Simulation summary

KBaBi in P6₃/mmc by r2SCAN+rVV10 → volume 40 Å³ per atom
BaIn₄Te in Cmcm by r2SCAN+rVV10 → volume 32 Å³ per atom
Sn₂(BF₄)Cl₃ in P31m by r2SCAN+rVV10 → volume 19 Å³ per atom
HfIrSn in F4̄3m by r2SCAN meta-GGA → volume 21 Å³ per atom
beta-GaSe in P63/mmc by rev-vdW-DF2 → volume 25 Å³ per atom; vs measured: volume = 24.24 Å³/atom (diffraction)
lead cyanamide in C2/m by r2SCAN meta-GGA → volume 17 Å³ per atom; vs measured: PbCN2 (Pna21): volume = 15.75 Å³/atom (diffraction)
K2PdH2 in Fdd2 by r2SCAN meta-GGA → volume 24 Å³ per atom
BaPt₃P₄ in P6/mmm by r2SCAN meta-GGA → volume 23 Å³ per atom
cesium acetylide in Immm by r2SCAN+rVV10 → volume 34 Å³ per atom
bismuth oxyiodide in I4/mmm by r2SCAN+rVV10 → volume 27 Å³ per atom; vs measured: BiOI (P4/nmm): volume = 24.34 Å³/atom (295 K, diffraction)
BaSnF4 in P4/nmm by r2SCAN meta-GGA → volume 17 Å³ per atom
BaC₆ in P6/mmm by DFT (PBEsol) → volume 12 Å³ per atom
LiZrPtTl in F4̄3m by r2SCAN+rVV10 → volume 17 Å³ per atom
Rb₂GaBrF₄ in P4/mmm by r2SCAN+rVV10 → volume 19 Å³ per atom
SiSb in P4/nmm by DFT (PBEsol) → volume 21 Å³ per atom
NaCu₃TiSe₄ in P4̄3m by r2SCAN+rVV10 → volume 22 Å³ per atom
Na₂Ta₃O₆ in P6̄2m by r2SCAN+rVV10 → volume 12 Å³ per atom
MgPtSn in R3̄m by r2SCAN meta-GGA → volume 21 Å³ per atom
BaNbO₃ in P6₃/mmc by r2SCAN meta-GGA → volume 15 Å³ per atom; vs measured: BaNbO3 (Pm-3m): volume = 13.18 Å³/atom (diffraction)
thallium pyrovanadate in P6₃mc by r2SCAN+rVV10 → volume 19 Å³ per atom; vs measured: Tl4V2O7 (P-3m1): volume = 18.17 Å³/atom (293 K, diffraction)
Li₂ZnSi in F4̄3m by r2SCAN meta-GGA → volume 14 Å³ per atom; vs measured: Li2ZnSi (P-3m1): volume = 16.06 Å³/atom (diffraction)
SrAuSb in P6̄m2 by DFT (PBE) → volume 29 Å³ per atom; vs measured: SrAuSb (P63/mmc): volume = 27.40 Å³/atom (diffraction)
InTi₄N₃ in P6₃/mmc by DFT (PBEsol) → volume 12 Å³ per atom
MgPtGa₂ in F4̄3m by r2SCAN meta-GGA → volume 16 Å³ per atom
ZnBeSi₂O₆ in R3̄ by r2SCAN+rVV10 → volume 13 Å³ per atom
alpha-sodium manganese dioxide by r2SCAN+U → volume 11 Å³ per atom; vs measured: volume = 10.70 Å³/atom (diffraction)
Ti₂CN in P6₃/mmc by r2SCAN meta-GGA → volume 10 Å³ per atom
Li₃Pd₄Pb in I4/mmm by r2SCAN meta-GGA → volume 15 Å³ per atom
Na2Se3 in Cmc21 by r2SCAN+rVV10 → volume 24 Å³ per atom
ThRhP in P6₃/mmc by r2SCAN meta-GGA → volume 20 Å³ per atom
Ba₂PdHg in Fm3̄m by r2SCAN meta-GGA → volume 32 Å³ per atom
NaCaCu2O4 in Amm2 by rev-vdW-DF2 → volume 12 Å³ per atom